Calculated properties

alpha-dicobalt silicide by r2SCANh => atomic volume 10.6 Å³ per atom; vs lab value: volume = 10.89 Å³/atom (diffraction)
1T-hafnium ditelluride in P-3m1, #164 by BLYP (remark: it relaxed far from the starting structure) => atomic volume 60.4 Å³ per atom
B2 TiCo by DFT (LDA) => atomic volume 12.2 Å³ per atom
molybdenum tribromide in Pmmn, #59 by MS2 => atomic volume 32.4 Å³ per atom; vs lab value: volume = 28.53 Å³/atom (diffraction)
SrBi2Nb2O9 in Cmc21 by r2SCAN+D3 => atomic volume 13.6 Å³ per atom; vs lab value: volume = 13.53 Å³/atom (diffraction)
orthorhombic aluminum tungstate by rVV10 => atomic volume 15.8 Å³ per atom
bertrandite Be4Si2O7(OH)2 by r2SCAN0 => atomic volume 8.8 Å³ per atom; vs lab value: volume = 8.94 Å³/atom (diffraction)
cubic perovskite potassium nickel trifluoride by r2SCAN+U => atomic volume 12.9 Å³ per atom
Hf2Au in I4/mmm, #139 by OFR2 => atomic volume 19.9 Å³ per atom; vs lab value: volume = 20.19 Å³/atom (diffraction)
C40 chromium disilicide by DFT-PBEsol => atomic volume 11.6 Å³ per atom; vs lab value: volume = 12.02 Å³/atom (diffraction)
Re2C in P6_3/mmc, #194 by revPBE+D3 => atomic volume 11.4 Å³ per atom
C15 ScAl2 in Fd-3m by r2SCANh => atomic volume 17.9 Å³ per atom